DFT results

Q: What does PBE+D3(BJ) give for the Sb(Se) defect (site 3 of 4) in monoclinic WMoSe2Te2 in Pm, monoclinic (12.5% Sb-doped)?
A: The length of lattice vector a is 6.130 Å, the b is 3.389 Å, the c is 12.99 Å, the avg. dopant–NN distance (3 neighbors) is 2.762 Å and the volume change per atom is -0.846 %.

Q: What does WC give for a (110)-cut slab of YPS (approx. thickness 11 Å, Se instead of the outermost O)?
A: The electron affinity (EA) is 2.62 eV.

Task: estimate the r2SCAN+rVV10 result for trigonal Sn4SeS7 in P3m1, trigonal.
Answer: average electron effective mass 0.46 m0

Task: estimate the HSE result for a neutral Cd-on-Te antisite in CdZnSeTe in P3m1 (36-atom cell).
Answer: calculated largest spacing between adjacent energy levels near the Fermi level 1.240 eV, calculated occupied-unoccupied gap 0.000 eV and highest spin moment of any atom 0.106 Bohr magnetons

As measured, SnS0.75Se0.25 (alloy, orthorhombic, Pnma) has a smallest direct gap of 1.2 eV (film, UV-Vis transmission).
Task: estimate the HSE06@PBE result for a sheet of Sn4S3Se in Pm (1 layer).
Answer: calculated bandgap energy 1.36 eV

Q: What does GGA-PBEsol give for tetragonal Zr2TaC2N in I4/mmm, tetragonal?
A: The average DOS within approximately ±0.2 eV of the Fermi level is 0.284 states/eV per atom.

As measured, SnS (Pnma) has an ionisation energy of 4.71 eV (single crystal, 300 K, XPS).
Task: estimate the GGA-PBEsol result for orthorhombic stannous sulfide(010) in Pnma, orthorhombic (t_film = 6.0 Å).
Answer: IP 4.94 eV

Q: What does LDA give for the (100) surface of ScB2N3 in C2/m (10.9 Å film)?
A: The IP is 4.75 eV.

Task: estimate the GGA-PBEsol result for orthorhombic PtPd5Si3 in Amm2, orthorhombic.
Answer: average DOS within approximately ±0.4 eV of the Fermi level 0.215 states/eV per atom

Task: estimate the GGA-PBEsol result for the (001) surface of PdSn4 in Ccce (6.4 Å film).
Answer: average DOS within approximately ±0.2 eV of the Fermi level 0.478 states/eV per atom

Q: What does RPBE give for a neutral Ti-on-Zr antisite in ZrTiCSe in R3m (28-atom cell, from the pure elements) (remark: doubtful: it includes the strain energy of another functional's geometry)?
A: The formation enthalpy is 0.07 eV.

Task: estimate the GGA-PBEsol result for PdAu2In3 in Cmmm.
Answer: average DOS within approximately ±0.4 eV of the Fermi level 0.368 states/eV per atom

Q: What does r²SCAN give for monoclinic GaAlSb2 in Pm, monoclinic?
A: The length of lattice vector a is 7.538 Å, the b is 4.359 Å and the c is 10.66 Å.

Q: What does LDA give for tetragonal AlSiGeTaO8 in I-4m2, tetragonal?
A: The average electron effective mass is 0.92 m0.

Q: What does GGA-PBEsol give for Cu4Zr3Pd in Im-3m?
A: The average DOS within approximately ±0.4 eV of the Fermi level is 0.891 states/eV per atom.

Q: What does GGA-PBE give for the V(Ga) (q = 0) defect in triclinic GaAlS3 in P-1, triclinic (30-atom supercell)?
A: The cell spin magnetic moment is 0.999 Bohr magnetons and the highest spin moment of any atom is 0.299 Bohr magnetons.

Task: estimate the PBE+D3(BJ) result for the V(Te) (q = 0) defect (6-fold site) in rhombohedral diantimony tritelluride in R-3m, rhombohedral (in the tellurium-rich limit, using a cell of 35 atoms) (remark: doubtful).
Answer: formation enthalpy 1.78 eV

Q: What does PBE+D3(BJ) give for the Se(S) (q = 0) defect (site 2 of 3) in trigonal SnPtS3Se in P3m1, trigonal (24-atom supercell, -0.8% in-plane biaxial strain, (0001)-oriented in the ordered crystal's frame)?
A: The average outward breathing displacement of the defect's nearest neighbours is 0.026 Å and the maximum displacement of a host atom from its unrelaxed position is 0.070 Å.

Task: estimate the LDA result for the C(N) defect in α-LiH2N (12.5% C-doped).
Answer: cell spin magnetic moment 1 Bohr magnetons and highest spin moment of any atom 0.388 Bohr magnetons

Task: estimate the GGA-PBEsol result for Si3GeSn2 in I-4m2.
Answer: calculated bandgap energy 0.21 eV

Task: estimate the rev-vdW-DF2 result for monoclinic TaW2C3 in Pm, monoclinic.
Answer: calculated bandgap energy 0.00 eV

Task: estimate the GGA-PBE result for the (11-20) surface of Si2GeSn in R3m (4.1 Å film, hydrogen-capped).
Answer: IP 5.03 eV

Task: estimate the GGA-PBEsol result for orthorhombic HfSnO4(010) in Cmmm, orthorhombic (t_film = 10.2 Å).
Answer: specific surface energy 1.38 J m⁻²

Task: estimate the revPBE+D3(BJ) result for the V(Se) (q = 0) defect in a sheet of gallium monoselenide (36-atom supercell).
Answer: IP 5.39 eV